Q: What does PBEsol+U give for Mn2Sr2O5 [Pbam] (in the ferromagnetic phase)?
A: The largest spin moment on one atom is 3.725 μB.
As measured, Mn2Sr2O5 (Pbam) has an ordered moment of 3.44 μB (for Mn, 20 K, neutron powder diffraction).